Calculated properties

Task: estimate the DFT-PBEsol result for orthorhombic RbKAl2F8 in #65.
Answer: unit-cell parameter a 7.213 Å, cell length b 7.214 Å and lattice constant c 6.247 Å

Q: What does DFT-PBEsol give for F at the O position in tetragonal CsO2 in #139 (-2% biaxial strain in the (001) plane, 1/16 doping)?
A: The unit-cell parameter a is 4.237 Å, the lattice constant c is 7.180 Å, the d_avg (doped site to nearest atom) is 1.484 Å and the volume change per atom is 0.286 %.

Q: What does DFT (r2SCAN) give for Zr at the Ti position in monoclinic TiTaSi4 in #5 (1-in-5 replacement)?
A: The unit-cell parameter a is 3.551 Å, the cell length b is 13.90 Å, the lattice constant c is 3.584 Å, the doped-site bond distance d_avg, averaged over the 10 nearest neighbours is 2.724 Å and the volume change per atom is 1.931 %.

Task: estimate the DFT (r2SCAN) result for monoclinic Au2P3 in #12.
Answer: unit-cell parameter a 5.887 Å, cell length b 14.44 Å and lattice constant c 4.730 Å
Experiment gives it a = 5.863, b = 14.439, c = 4.674 Å (X-ray diffraction, on the paper's own axes).

Task: estimate the DFT-PBE result for Ge substituting for Sb in Hf6NiSb2 in P31m (1 in 6).
Answer: unit-cell parameter a 7.689 Å, lattice constant c 3.609 Å, doped-site bond distance d_avg, averaged over the 9 nearest neighbours 2.908 Å and volume change per atom -1.227 %

Q: What does DFT (r2SCAN) give for B at the C position (site 2 of 6) in trigonal NbW2Mo3C6 in #156 (5.56% B-doped)?
A: The unit-cell parameter a is 2.939 Å, the lattice constant c is 17.08 Å, the doped-site bond distance d_avg, averaged over the 6 nearest neighbours is 2.247 Å and the volume change per atom is 0.514 %.

Task: estimate the DFT-PBEsol result for PtTe in R-3m.
Answer: unit-cell parameter a 3.957 Å, lattice constant c 19.76 Å, crystallographic density Dx 12.00 g/cm^3, average nearest-neighbor distance 2.593 Å and separation of the closest pair of atoms 2.593 Å
Experiment gives it a = 3.963, c = 19.983 Å (ZrCl type, monoclinic structure described in idealised rhombohedral symmetry, hexagonal axes).

Q: What does DFT-PBE give for CsCl-type CoAl?
A: The unit-cell parameter a is 2.852 Å, the crystallographic density Dx is 6.151 g/cm^3, the average nearest-neighbor distance is 2.470 Å and the average distance d_avg from Al to the 8 nearest atoms is 2.470 Å.
Experiment gives CoAl (Pm-3m) a = 2.86 Å (CsCl type) and a density of 6.04 g/cm³ (cubic, theoretical density).

Q: What does DFT (r2SCAN) give for Hf at the Zr position in MAX-phase Zr2InN (1-in-16 replacement)?
A: The unit-cell parameter a is 3.287 Å, the lattice constant c is 14.91 Å, the doped-site bond distance d_avg, averaged over the 3 nearest neighbours is 2.216 Å and the volume change per atom is -0.304 %.

Task: estimate the DFT-PBE result for triclinic ZrTi3O8 in #1.
Answer: unit-cell parameter a 4.934 Å, cell length b 4.952 Å and lattice constant c 5.297 Å

Task: estimate the DFT (r2SCAN) result for Ta substituting for W (site 1 of 4) in TiW7 in Cmmm (3.57% Ta).
Answer: unit-cell parameter a 3.169 Å, cell length b 4.500 Å, lattice constant c 17.91 Å, doped-site bond distance d_avg, averaged over the 8 nearest neighbours 2.756 Å and volume change per atom 0.302 %

Q: What does DFT-PBEsol give for Cl at the O position (site 5 of 6) in trigonal MgZnO2 in #156 (1-in-18 replacement)?
A: The unit-cell parameter a is 3.316 Å, the lattice constant c is 15.61 Å, the doped-site bond distance d_avg, averaged over the 4 nearest neighbours is 2.459 Å and the volume change per atom is 4.416 %.

Q: What does DFT-PBE give for orthorhombic CuS2 in #58?
A: The unit-cell parameter a is 4.730 Å, the cell length b is 5.872 Å, the lattice constant c is 3.636 Å, the crystallographic density Dx is 4.199 g/cm^3, the average nearest-neighbor distance is 2.185 Å and the separation of the closest pair of atoms is 2.046 Å.
In experiments on CuS2 (pyrite type, Pa-3), the density is 4.24 g/cm³.

Task: estimate the DFT-PBE result for O at the N position (site 5 of 6) in trigonal In3Ga2AlN6 in #156 (1-in-24 replacement).
Answer: unit-cell parameter a 3.377 Å, lattice constant c 16.69 Å, doped-site bond distance d_avg, averaged over the 4 nearest neighbours 2.145 Å and volume change per atom 0.363 %

Q: What does PBE+D3(BJ) give for As at the S position (next to 3 Ta) in trigonal TaMoS2Se2 in #156 (1-in-8 replacement)?
A: The unit-cell parameter a is 3.291 Å, the lattice constant c is 12.39 Å, the doped-site bond distance d_avg, averaged over the 3 nearest neighbours is 2.573 Å and the volume change per atom is 0.393 %.

Q: What does DFT-PBEsol give for tetragonal NbAs in #109?
A: The unit-cell parameter a is 3.440 Å and the lattice constant c is 11.59 Å.
Experiment gives NbAs (I41md) a = 3.452, c = 11.68 Å (NbAs type).

Task: estimate the DFT-PBEsol result for P at the S position (next to 2 Zr) in orthorhombic CaZrS3 in #62 (1-in-24 replacement).
Answer: unit-cell parameter a 8.062 Å, cell length b 3.710 Å, lattice constant c 13.93 Å, doped-site bond distance d_avg, averaged over the 2 nearest neighbours 2.576 Å and volume change per atom -0.467 %

Task: estimate the DFT (r2SCAN) result for W2MoSi6 in C222.
Answer: unit-cell parameter a 4.582 Å, cell length b 7.942 Å, lattice constant c 6.600 Å, crystallographic density Dx 8.742 g/cm^3, average nearest-neighbor distance 2.559 Å and separation of the closest pair of atoms 2.552 Å

Q: What does DFT-PBEsol give for CuPt-ordered In2AsSb in #160?
A: The unit-cell parameter a is 4.460 Å, the lattice constant c is 21.88 Å, the crystallographic density Dx is 5.633 g/cm^3, the average nearest-neighbor distance is 2.686 Å and the separation of the closest pair of atoms is 2.636 Å.

Task: estimate the DFT-PBE result for Au at the Zn position in trigonal SrZn2Sb2 in #164 (1-in-12 replacement).
Answer: unit-cell parameter a 4.560 Å, lattice constant c 7.803 Å, doped-site bond distance d_avg, averaged over the 4 nearest neighbours 2.883 Å and volume change per atom 0.477 %

Q: What does rev-vdW-DF2 give for Te at the S position in α-GeS (1-in-16 replacement)?
A: The unit-cell parameter a is 10.70 Å, the cell length b is 3.706 Å, the lattice constant c is 4.349 Å, the doped-site bond distance d_avg, averaged over the 3 nearest neighbours is 2.753 Å and the volume change per atom is 2.789 %.

Q: What does DFT-PBEsol give for Si at the Al position (site 3 of 3) in monoclinic Ga2Al3P2As3 in #8 (16.7% Si-doped)?
A: The unit-cell parameter a is 12.99 Å, the cell length b is 3.984 Å, the lattice constant c is 9.618 Å, the doped-site bond distance d_avg, averaged over the 4 nearest neighbours is 2.367 Å and the volume change per atom is -0.831 %.

Task: estimate the DFT-PBE result for tetragonal NaC in #142.
Answer: unit-cell parameter a 6.763 Å, lattice constant c 12.59 Å, crystallographic density Dx 1.615 g/cm^3, average nearest-neighbor distance 1.934 Å and separation of the closest pair of atoms 1.262 Å
In the lab, it shows a = 6.757, c = 12.701 Å (diffraction) and a density of 1.575 g/cm³ (288 K).

Task: estimate the DFT (r2SCAN) result for face-centered cubic Pd.
Answer: unit-cell parameter a 3.918 Å, crystallographic density Dx 11.75 g/cm^3, average nearest-neighbor distance 2.770 Å and separation of the closest pair of atoms 2.770 Å
Measurements on Pd (Fm-3m) find a = 3.89 Å (fcc) and a density of 12 g/cm³ (cubic, 293 K).